{"formula": "ZrNb2VN4", "sg": "Imm2", "case": "(100) surface, 7.4 Å film", "xc": "r2SCAN", "density of states within about 0.2 eV of the Fermi level [states/eV per atom]": 0.545}
{"formula": "monoclinic Tl2Te3 (dithallium tritelluride)", "sg": "C2/c", "xc": "PBEsol", "volume [Å³/atom]": 31.6, "expt.": "Tl2Te3 (Cc): volume = 32.91 Å³/atom (diffraction)"}
{"formula": "trigonal Pd2NiSb6(10-10)", "sg": "P-31m", "case": "17.2 Å film", "xc": "r2SCAN", "calculated band gap [eV]": 0.00}
{"formula": "sulphotsumoite (Bi3Te2S)", "case": "tungsten on the bismuth site (next to 3 S), 4.17% W", "xc": "r2SCAN+rVV10", "lattice constant a [Å]": 4.311, "lattice constant c [Å]": 23.58, "mean distance from the doped site to its 3 nearest neighbours [Å]": 2.334, "change in volume per atom [%]": -1.729}
{"formula": "MgYPt2", "sg": "Fm-3m", "case": "(110) surface, 4.7 Å film", "xc": "LDA", "work function [eV]": 3.16}
{"formula": "monoclinic Pb4SSe2Te", "sg": "P2/m", "case": "neutral tellurium on the lead site (next to 1 S, 3 Se and 2 Te), 32-atom cell, from the pure elements", "xc": "r2SCAN", "remark": "doubtful: the cells may differ in a second way, such as a distortion that only some of them made, so their differences needn't come from the stated change", "formation energy [eV]": 1.88}
{"formula": "orthorhombic Au4Zn3In", "sg": "Pmma", "case": "aluminum on the indium site, 1 in 4", "xc": "MACE-MPA-0 (machine-learned potential)", "substitution energy [eV]": -0.65}
{"formula": "rhombohedral Mg3Ag2Al7", "sg": "R-3m", "case": "silicon on the aluminum site (7-fold site), 1 in 28", "xc": "optB88-vdW", "remark": "doubtful: it includes the strain energy of another functional's geometry", "substitution energy [eV]": 0.40}
{"formula": "KMnCl3", "sg": "P21/m", "xc": "r2SCAN", "remark": "not the ground state; doubtful", "hole mass (harmonic mean over directions) [m_e]": 1.504}
{"formula": "LaO3", "sg": "Cmcm", "xc": "r2SCAN", "volume [Å³/atom]": 13.4}
{"formula": "monoclinic SrZnOTe", "sg": "P21", "case": "indium on the zinc site, 1 in 8", "xc": "HSE06", "calculated widest gap near the Fermi level [eV]": 1.145, "calculated gap between filled and empty levels [eV]": 0.698, "net spin moment of the cell [μB]": 1, "largest spin moment on one atom [μB]": 0.144}
{"formula": "tetragonal YbCu2Si2(1 0 0)", "sg": "I4/mmm", "case": "7.8 Å film", "xc": "LDA", "density of states within about 0.2 eV of the Fermi level [states/eV per atom]": 0.355}
{"formula": "tetragonal Ba2Pt4NiGe3", "sg": "P-4m2", "case": "neutral germanium vacancy (4-fold site), 30-atom cell, from the pure elements", "xc": "HSE06", "remark": "doubtful: it includes the strain energy of another functional's geometry", "formation energy [eV]": 1.43}
{"formula": "Zr3TiSe8", "sg": "P-3m1", "xc": "r2SCAN+D3(BJ)", "density [g/cm³]": 5.363, "mean distance to the nearest neighbour [Å]": 2.624, "lattice constant a [Å]": 7.461, "lattice constant c [Å]": 6.123, "mean distance from Ti to its 6 nearest neighbours [Å]": 2.586, "mean distance from Zr to its 6 nearest neighbours [Å]": 2.680}
{"formula": "tetragonal ZrAuGa2", "sg": "P4/mmm", "case": "lithium on the gallium site, 1 in 16", "xc": "HSE06", "density of states within about 0.4 eV of the Fermi level [states/eV per atom]": 0.345}
{"formula": "Ti4Pt3NiGe4", "sg": "R3m", "case": "Pd substituting for Ni, 1 in 4", "xc": "HSEsol", "calculated widest gap near the Fermi level [eV]": 1.200, "calculated gap between filled and empty levels [eV]": 1.200}